Calculated properties

Ni$_{4}$Na$_{3}$O$_{8}$ (No. 10)
functional: r2SCAN+U
remark: the magnetic order is undecided
net magnetic moment μ: 0.07 μB per atom

AlAg$_{3}$O$_{4}$ (No. 218)
functional: r²SCAN
net magnetic moment μ: 0.25 μB per atom

Be1 Dy1 Ir2 Si1 (P4/nmm)
functional: PBE
remark: 4f moments left out
net magnetic moment μ: 0.00 μB per atom

W$_{3}$CP (No. 63)
functional: r²SCAN
net magnetic moment μ: 0.00 μB per atom

GaHgZr (No. 65)
functional: r²SCAN
net magnetic moment μ: 0.00 μB per atom

ZnSr$_{2}$H$_{6}$ (No. 225)
functional: r2SCANh
net magnetic moment μ: 0.00 μB per atom

Co$_{2}$Y$_{5}$Te$_{2}$ (No. 63)
functional: r²SCAN
net magnetic moment μ: 0.03 μB per atom

SnLi$_{8}$Si (No. 83)
functional: PBEsol
net magnetic moment μ: 0.00 μB per atom

TiTa3O6 (R-3)
functional: PBE
net magnetic moment μ: 0.00 μB per atom

SmRh5 (F-43m)
functional: PBE
remark: 4f moments left out
net magnetic moment μ: 0.00 μB per atom

Ba$_{10}$O (No. 81)
functional: r²SCAN
net magnetic moment μ: 0.16 μB per atom

Re$_{4}$ZrHf (No. 164)
functional: r²SCAN
net magnetic moment μ: 0.00 μB per atom

Au$_{4}$La$_{3}$ (No. 148)
functional: r²SCAN
net magnetic moment μ: 0.00 μB per atom

Ag3Co4O8 (R-3m)
functional: r²SCAN
net magnetic moment μ: 0.00 μB per atom

LuO$_{4}$N (No. 39)
functional: r2SCAN+D3
net magnetic moment μ: 0.00 μB per atom

CuNi2F6 (P42/mnm)
functional: r²SCAN
net magnetic moment μ: 0.00 μB per atom

Ti$_{4}$ZrHf (No. 156)
functional: r²SCAN
remark: the magnetic order is undecided
net magnetic moment μ: 0.07 μB per atom

(CH4N2)(C2N2S4) (P1)
functional: r2SCAN+D4
net magnetic moment μ: 0.00 μB per atom

MnRhH2 (P4/mmm)
functional: r²SCAN
net magnetic moment μ: 0.00 μB per atom

Hf$_{3}$GeN (No. 63)
functional: r2SCAN+rVV10
net magnetic moment μ: 0.00 μB per atom

Ru$_{2}$NdP$_{2}$ (No. 139)
functional: r²SCAN
remark: 4f moments left out
net magnetic moment μ: 0.00 μB per atom

NaYSe2 (R-3m)
functional: HSEsol
net magnetic moment μ: 0.00 μB per atom

Ti$_{3}$Te (No. 82)
functional: r²SCAN
net magnetic moment μ: 0.04 μB per atom

3R-FeCuO$_{2}$
functional: r2SCAN+U
net magnetic moment μ: 0.00 μB per atom
experiment: saturation moment per atom = 1.25 μB (delafossite, rhombohedral, powder, in a saturating field, 8 K, pulsed-field magnetization)

β-CdP$_{2}$O$_{6}$
functional: r²SCAN
net magnetic moment μ: 0.00 μB per atom

Be$_{3}$S$_{2}$O$_{8}$Cl$_{2}$ (No. 122)
functional: HSE06
net magnetic moment μ: 0.00 μB per atom

LaCsCl$_{3}$ (No. 221)
functional: r²SCAN
net magnetic moment μ: 0.06 μB per atom

KBS$_{2}$ (No. 167)
functional: r²SCAN
net magnetic moment μ: 0.00 μB per atom

Sm7Rh3 (P63mc)
functional: PBE
remark: 4f moments left out
net magnetic moment μ: 0.00 μB per atom

defect chalcopyrite ZnGa2Se4 (I-4)
functional: PBE
net magnetic moment μ: 0.00 μB per atom

chalcopyrite AgGaS2 (I-42d)
functional: HSE06
net magnetic moment μ: 0.00 μB per atom

LuRbO$_{2}$ (No. 166)
functional: PBE
net magnetic moment μ: 0.00 μB per atom